Computed values

compound; symmetry; system; method; remark; result; experiment
rhombohedral MgTiN2; R-3m; -; HSE06; -; computed Eg (direct) 2.555 eV; -
tetragonal magnesium molybdate (MgMoO4); I4_1/amd; -; r²SCAN+rVV10; -; mean atomic volume 12.4 A^3/atom; MgMoO4 (C2/m): volume 13.23 Å³/atom (293 K, diffraction)
RbTlGeCl5Br; Imm2; -; DD-RSH-CAM; -; computed Eg (direct) 4.312 eV; -
monoclinic BeMg3Te4; Cm; -; r2SCAN; without LO-TO splitting; highest phonon wavenumber at q = 0 (without LO–TO splitting) 426 1/cm; -
MnP-type WP; Pnma; -; r2SCAN; without LO-TO splitting; highest phonon wavenumber at q = 0 (without LO–TO splitting) 427 1/cm; -
orthorhombic yttrium orthoaluminate (YAlO3); Pnma; -1.2% uniaxial strain along [100]; r²SCAN+D3(BJ); -; mean atomic volume 10.0 A^3/atom; unstrained YAlO3 (P63/mmc): volume 12.34 Å³/atom (diffraction)
L21 ZrPd2In; -; -; r2SCAN; -; bulk elastic modulus 152 GPa; -
tetragonal LaRh2Cu4; I4/mmm; -; MACE-MPA-0 (machine-learned potential); -; "second-order elastic constant C44 18.73 GPa; VRH Poisson's ratio 0.373; longitudinal sound speed in the polycrystalline material 4.192 km/s; polycrystalline transverse sound velocity 1.889 km/s; Debye temperature (elastic) 253.2 K"; -
tetragonal BaPt3P; P4mm; -; vdW-DF2; doubtful: it relaxed to a cell whose proportions differ from the given one's by over 8%; ΔEf -0.85 eV atom⁻¹; -
tetragonal AgCuMnSiTe4; I-4; -; HSE06; -; mean atomic volume 29.3 A^3/atom; -
monoclinic PoCl; C2/m; -; r²SCAN+D3(BJ); -; electron effective mass m* 0.24 mₑ; -
monoclinic TiPtS2Se2; C2/m; -; HISS+SOC; -; computed Eg 1.03 eV; -
orthorhombic Y2Si3; Imm2; -; r2SCAN; -; ΔEf -0.69 eV atom⁻¹; -
tetragonal Pb3Sn2SeTe4; I4mm; -; PBEsol; -; mean atomic volume 31.5 A^3/atom; -
CdSiP2; I-42d; -; PBEsol; doubtful: two programs disagree under PBEsol; κL,c(300 K) 12.20 W/m·K; thermal conductivity 13.6 W/(m K) (295 K)
trigonal ordered Ga1.5Al1.5N2As; P3m1; -; PET-OMat-S (machine-learned potential); -; lowest zone-centre optic mode frequency (negative when imaginary) 50.63 1/cm; -
rhombohedral Ga7As4Sb3; R3m; at 8 GPa; HSE06; -; mean atomic volume 23.0 A^3/atom; -
NbW3MoC5; P3m1; -; r2SCAN; -; mean atomic volume 10.6 A^3/atom; -
FeTaTeSe2; Pm; -; LDA; "not the ground state; doubtful: it includes the strain energy of another functional's geometry"; mixing energy relative to FeTaTe3 and FeTaSe3 in the P21/m structure 27.07 meV/atom; -
Mo2Si; I4/mcm; -; vdW-DF3-opt1; -; ΔEf -0.29 eV atom⁻¹; -
Li3CoO4; Cmmm; on the lattice of Li3IrO4; HISS; -; highest spin moment of any atom 1.779 μB; -
rhombohedral Re2GaC; R3m; -; r2SCAN; -; "density of states within about 0.2 eV of the Fermi energy 0.737 states/eV per atom; mean carrier speed at the Fermi energy 3.663 10⁵ m/s"; -
tetragonal Al4CN2O; I-42m; -; SCAN; -; ΔEf -1.58 eV atom⁻¹; -
monoclinic HfPt2S2Se4; Cm; -; rVV10; doubtful; orientationally averaged effective hole mass (harmonic average) 0.590 mₑ; -